Simulation summary

PBE0@PBE predicts that monoclinic ZrCl4 (space group P2/c) has a calculated band gap Eg of 5.94 eV.

HSE06@PBE gives MgZn5O6 (space group R3) (-2% biaxial strain in the (0001) plane) a calculated band gap Eg of 2.85 eV.

HSEsol gives rhombohedral ordered Mg0.5Zn0.5O (space group R3m) a calculated band gap Eg of 3.28 eV. Measurements on Mg0.5Zn0.5O (alloy, P63mc) find a band gap of 4.5 eV (film).

r2SCAN+D3(BJ) gives monoclinic Hg2SO4 (space group P2/c) a calculated band gap Eg of 2.32 eV.

PBE0@PBE predicts that tetragonal ordered Sn0.5Ge0.5O (space group P4mm) has a calculated band gap Eg of 1.96 eV.

HSE06@PBE predicts that a two-dimensional crystal of CaAl2S4 has a calculated band gap Eg of 2.86 eV.

PBE+D2 gives rhombohedral ordered InGa0.5Al0.5S3 (space group R3) (88% unlike-species pairs, R3 ordering) a calculated band gap Eg of 0.86 eV.

DFT-PBEsol predicts that MgZn4O5 (space group I-4) (+2% biaxial strain in the (001) plane) has a calculated band gap Eg of 1.03 eV. When Mg0.2Zn0.8O (wurtzite, P63mc) is measured, the band gap is 3.58 eV (film, 300 K, UV-Vis transmittance and reflectance).

HSE06@PBE predicts that tetragonal ZrSi5N8 (space group I-4) (-0.8% strain applied along the [100] axis) has a calculated band gap Eg of 4.48 eV.

PBE+D3(BJ) gives trigonal NbMoS3Se (space group P3m1) (biaxially strained by +2.4% in the (0001) plane) a calculated band gap Eg of 0.00 eV.

rev-vdW-DF2 gives orthorhombic CsRbPdBr5F (space group Imm2) a calculated band gap Eg of 0.41 eV.

HSE06@PBE gives tetragonal Y2S2Te (space group I4_1md) a calculated band gap Eg of 2.77 eV.

GW (G₀W₀@PBE) gives cubic RbCl (space group Fm-3m) (at the lattice parameters of KCl) a calculated band gap Eg of 8.27 eV. As measured, unstrained RbCl (NaCl type, Fm-3m) has a band gap of 8.2 eV.

revPBE gives orthorhombic RuRh (space group Cmmm) a calculated band gap Eg of 0.00 eV.

RPBE predicts that tetragonal Cu3Ag3Sn2 (space group P4mm) has a calculated band gap Eg of 0.00 eV.

DFT-r2SCAN gives monoclinic PtNi6 (space group C2/m) (moments aligned ferromagnetically) a calculated band gap Eg of 0.00 eV.

MS2 gives a two-dimensional crystal of ZrSSe a calculated band gap Eg of 1.03 eV.

DFT-r2SCAN predicts that SiSBr2 (space group C2/m) has a calculated band gap Eg of 0.00 eV.

DFT (LDA) gives monoclinic ordered CdS0.75Te0.25 (space group Cm) (pressurized to 4 GPa) a calculated band gap Eg of 0.37 eV.

HSE06@PBE gives a sheet of W2MoS3Se3 (-1.2% uniaxial strain in its plane, at right angles to a shortest lattice vector) a calculated band gap Eg of 2.33 eV.

DFT-PBE gives RuV2NbO8 (space group C2/m) a calculated band gap Eg of 0.00 eV.

DFT-r2SCAN predicts that WMoO6 (space group Cmm2) (+3% uniaxial strain along [001], other dimensions held) has a calculated band gap Eg of 1.32 eV.

HSE06@PBE gives cubic GeBr4 (space group P-43m) a calculated band gap Eg of 3.49 eV.

DFT-HSE06 gives trigonal ordered W0.5Mo0.5SeTe (space group P3m1) (biaxially strained by -1% in the (0001) plane) (remark: doubtful: the k-points may have missed a band edge, or a crossing of bands) a calculated band gap Eg of 1.05 eV.